Compound, Symmetry, System, Functional, Remark, Result, experimental value
MnP-type PtSi, -, "(001) surface, 9.0 Å thick layer", r2SCAN, -, work function φ 4.92 eV, PtSi (Pnma): work function = 5.4 eV (approximate mid-value of reported values)
TaHf2C3, #164, "V_C (q = 0) defect (next to 6 Hf), supercell size: 24 atoms, reference: pure elements", PET-MAD-S 1.6 (machine-learned potential), -, ΔE_f 1.79 eV, -
cubic ZrMnF6, -, -, PBEsol, -, maximum local spin moment 4.571 μB, -
ZnO, P42/mnm, "(100) surface, 8.3 Å film", PBEsol, -, E_surf 0.67 J m⁻², -
SrLiSb, #62, "(010) surface, 9.5 Å thick layer", LDA, -, CBM depth below vacuum 2.24 eV, -
ScTaGe4, F222, "(110) surface, 8.8 Å film", WC, doubtful: it includes the strain energy of another functional's geometry, E_surf 1.58 J m⁻², -
Al2AsSb, #160, -, MACE-MPA-0 (machine-learned potential), -, lowest q = 0 optical phonon frequency ν_opt (minus sign if imaginary) 60.50 cm⁻¹, -
Co2ZrSi2, I4/mmm, "(100) surface, 5.6 Å film", PBE, -, work function φ 4.46 eV, -
Sn3Si3Ge2, #1, -, r2SCAN, -, N(E) within ~0.4 eV of E_F 0.239 states/eV per atom; formation energy referenced to the R3 phases of Sn3Ge5 and Sn3Si5 4.326 meV/atom, -
wurtzite MgTe, -, "Li_i (q = 0) defect, 36-site supercell, μ_Te at the Te-rich limit", AM05, doubtful: it includes the strain energy of another functional's geometry, ΔE_f 1.03 eV, -
MgGeO3, #12, -, rigid-ion Morse (force field), -, mean atomic volume 11.1 Å³ per atom, "MgGeO3 (C2/c): volume = 10.88 Å³/atom (293 K, diffraction)"
SiGe3C4, -, 2D form, revTPSS, doubtful: it includes the strain energy of another functional's geometry, formation enthalpy 0.62 eV atom⁻¹, -
Sn2GeSeTe2, P3m1, "(11-20) surface, 8.5 Å film", optB86b-vdW, -, CBM depth below vacuum 4.14 eV, -
SnSi3, R3m, "neutral Si vacancy (next to 3 Si and 1 Sn), 28-atom cell, Sn-rich", PET-OMat-S (machine-learned potential), -, ΔE_f 1.71 eV, -
AlGa3As4, #8, "(010) surface, 4.1 Å thick layer", HSE06@PBE, -, valence band maximum below the vacuum level 5.98 eV, -
WTiSiGe, Pmm2, "neutral Ge-on-W antisite, 32-atom cell, from the pure elements", r2SCAN, -, ΔE_f 1.16 eV, -